Simulation summary

Nb₄CN₃ in Cmmm, orthorhombic
functional: PET-MAD-S 1.6 (machine-learned potential)
bulk modulus K: 261 GPa

Sr₂Zn₄GeSi₃ in P4̄m2, tetragonal
functional: PET-MAD-S 1.6 (machine-learned potential)
volume: 19 A^3/atom

Hf2O in P-3m1
functional: DFT (PBEsol)
bulk modulus K: 193 GPa

HfTiVTe₆ in P3m1, trigonal
functional: r2SCAN+D3(BJ)
density of states N(E) averaged over approximately E_F ± 0.2 eV: 0.508 states/eV per atom
spin polarization near the Fermi level: 45.15 %
highest spin magnetic moment among all atomic sites: 1.711 Bohr magnetons

C2H12N12O4 in C2/c, at 1 GPa
functional: PET-MAD-S 1.6+D3(BJ) (machine-learned potential)
volume: 9 A^3/atom
experiment: C2H12N12O4 (C2/c) at ambient pressure: volume = 9.21 Å³/atom (173 K, diffraction)

Zr₃AlC in Pm3̄m, cubic, +0.5% biaxial strain in the (001) plane
functional: r2SCAN meta-GGA
density of states N(E) averaged over approximately E_F ± 0.2 eV: 0.429 states/eV per atom
E_strain: 0.922 meV/atom
average in-plane stress (tensile positive): 1.583 GPa

Co6BSiGe in P-6, spins ferromagnetic
functional: DFT-LDA
density of states N(E) averaged over approximately E_F ± 0.2 eV: 1.133 states/eV per atom
spin polarization near the Fermi level: -43.05 %
highest spin magnetic moment among all atomic sites: 0.856 Bohr magnetons

Ba₂Sr₂TiGeS₈ in Pm, monoclinic
functional: DFT (PBEsol)
remark: doubtful
hole effective mass (harmonic mean over directions): 0.785 m₀

Zr3PtNiAgAl3 in P-62c
functional: r2SCAN-L
remark: doubtful: it includes the strain energy of another functional's geometry
energy relative to the ordered P6̄ structure: 7.352 meV/atom

YbPt in Pm3̄m, cubic, -1.2% biaxial strain in the (111) plane
functional: r2SCAN meta-GGA
E_strain: 2.786 meV/atom
average in-plane stress (tensile positive): -1.945 GPa

Ba₇GaBi₂O₂ in I4/mmm, tetragonal
functional: TASK
density of states N(E) averaged over approximately E_F ± 0.4 eV: 0.440 states/eV per atom

Co₄Si₅ in I4/mmm, tetragonal
functional: SevenNet-0 (machine-learned potential)
elastic constant C44: 85.38 GPa
Poisson's ratio from the Hill-averaged bulk and shear moduli: 0.419
polycrystalline longitudinal sound velocity: 6.597 km s⁻¹
aggregate shear-wave velocity V_S: 2.469 km s⁻¹
elastic Debye temperature θ_D: 377.6 K

YbMn₂Sn₂ in I4/mmm, tetragonal
functional: PBEsol+SOC
remark: not the ground state; 4f moments left out
net magnetic moment μ: 1.0 μB per atom

BaVMnP₂ in F222, orthorhombic
functional: MACE-MPA-0 (machine-learned potential)
remark: not the ground state
isotropic shear modulus μ (Hill approximation): 37.11 GPa
modulus of elasticity (Hill average): 93.90 GPa
highest Gamma-point phonon wavenumber of the calculated cell: 320.7 cm^-1
energy relative to the ordered I4̄m2 structure: 2.010 meV/atom
Poisson's ratio from the Hill-averaged bulk and shear moduli: 0.265
polycrystalline longitudinal sound velocity: 4.782 km s⁻¹

CuIn₅ in P4/mmm, tetragonal, -4.5% biaxial strain in the (100) plane
functional: HSE06 hybrid DFT
remark: doubtful
E_strain: 21.04 meV/atom

Hf₂GeSiO₈ in P4̄m2, tetragonal
functional: WC
volume: 12 A^3/atom